| formula | symmetry | system | functional | remark | result | measured |
|---|---|---|---|---|---|---|
| ZrVO4F | C2/m | neutral fluorine-site vacancy (v_{F}), 28-atom supercell, elemental reference states | r²SCAN+rVV10 | - | defect formation energy 4.41 eV | - |
| (10-11)-oriented MgCu2Se2 surface | R-3m | film thickness 10.0 Å | MVS | - | electron affinity 3.86 eV | - |
| CoFe | P4mm | - | LDA | - | density of states within about 0.4 eV of the Fermi level 0.808 states/eV per atom; spin polarisation near the Fermi level -62.09 %; largest spin moment on one atom 2.849 μB | CoFe (Pm-3m): ordered moment = 2.9 μB (for Fe, ordered alloy, neutron diffraction and magnetometer) |
| Au7In6Sn2 | R3 | Ge substituting for In (11-fold site), 1 in 12 | r²SCAN | - | substitution energy 0.52 eV | - |
| MgZn5Se4Te2 | P31m | As substituting for Se (site 1 of 2), 1 in 12 | r²SCAN | - | computed widest gap near the Fermi level 1.889 eV; computed gap between filled and empty levels 0.000 eV | - |
| (100)-oriented Ta5Cr surface | Cmmm | film thickness 9.2 Å | HSE06 | - | computed band gap 0.00 eV | - |
| Y2Ni2Sn | - | (100) film, about 7 Å thick (on the ordered crystal's own axes), with Ir for the outermost Ni | PBEsol | - | mean distance to the nearest neighbour 2.675 Å; height between the outermost atoms 6.124 Å; distance from a replaced site to the nearest atom of the rest of the film 2.574 Å | - |
| ScAgZn2 | Fm-3m | (110) surface, 4.5 Å film | r²SCAN+SOC | - | density of states within about 0.2 eV of the Fermi level 0.573 states/eV per atom | - |
| (11-20)-oriented KZnP surface | P63/mmc | film thickness 10.1 Å | PBEsol | - | ionization energy 3.99 eV | - |
| MgAuBiTe3 | P21/m | cadmium-on-magnesium substitution (Cd_{Mg}), substituted fraction x = 1/4 | PBEsol | - | density of states within about 0.4 eV of the Fermi level 0.223 states/eV per atom | - |
| (11-20)-oriented MgCd3ZnTe5 surface | R3m | film thickness 9.0 Å | r²SCAN | - | mean distance to the nearest neighbour 2.727 Å; distance between the film's outermost nuclei 7.488 Å; shortest distance between two atoms 2.593 Å | - |
| Ir3Se2Te4 | C2/m | (110) surface, 7.7 Å film | BLYP | - | density of states within about 0.2 eV of the Fermi level 0.558 states/eV per atom | - |
| MgCu3Zn2 | - | (10-10) film, about 11 Å thick | HSE06 | - | computed band gap 0.00 eV | - |
| Ag4TeSeS4 | Cm | - | PET-OMat-S (machine-learned potential) | - | bulk modulus 61 GPa | - |
| CuCoGaO4 | Imma | rhodium-on-cobalt substitution (Rh_{Co}), substituted fraction x = 1/4 | r²SCAN | not the ground state; doubtful | density of states within about 0.4 eV of the Fermi level 0.328 states/eV per atom; spin polarisation near the Fermi level -64.58 %; net spin moment of the cell 13.99 μB; largest spin moment on one atom 2.734 μB | - |
| (100)-oriented Pd2AuGa2 surface | P4/mbm | film thickness 10.7 Å | HSE03+SOC | doubtful: it includes the strain energy of another functional's geometry | surface energy 1.38 J/m2 | - |
| MnNbO4 | I-4m2 | - | PBEsol | - | elastic constant C13 120.7 GPa; elastic constant C33 157.5 GPa; elastic constant C44 37.99 GPa; largest spin moment on one atom 3.540 μB; Poisson's ratio (Hill average) 0.354; longitudinal speed of sound in a polycrystal 6.779 km/s | - |
| SnS2 | Fd-3m | - | PBEsol | - | volume 23.1 Å³/atom | - |
| In2AlF6 | C2/m | O substituting for F (2-fold site), 4.17% O | r²SCAN+SOC | - | density of states within about 0.4 eV of the Fermi level 0.022 states/eV per atom | - |
| (100)-oriented La2Ag2O5 surface | C2/m | film thickness 12.3 Å | r²SCAN | - | mean distance to the nearest neighbour 2.151 Å; distance between the film's outermost nuclei 10.59 Å; shortest distance between two atoms 2.058 Å | - |
| lutetium pyrosilicate | C2/m | - | r²SCAN | - | shear modulus (Hill average) 67.87 GPa; Young's modulus (Hill average) 178.2 GPa; Poisson's ratio (Hill average) 0.313; longitudinal speed of sound in a polycrystal 6.337 km/s; transverse speed of sound in a polycrystal 3.308 km/s; elastic Debye temperature 473.4 K | Young's modulus = 198 GPa (beta (type C), ceramic, 300 K, nanoindentation) |
| (11-20)-oriented Cd4ZnSeTe4 surface | R3m | film thickness 6.7 Å | r²SCAN | - | ionization energy 5.57 eV | - |
| Hf2PtNiSi2 | R3m | Au substituting for Pt, 1 in 4 | LDA | - | computed widest gap near the Fermi level 0.747 eV; computed gap between filled and empty levels 0.000 eV | - |
| Sc7P3 | P63mc | tungsten-on-scandium substitution (W_{Sc}) (site 1 of 3), substituted fraction x = 1/28 | r²SCAN | - | density of states within about 0.4 eV of the Fermi level 0.793 states/eV per atom | - |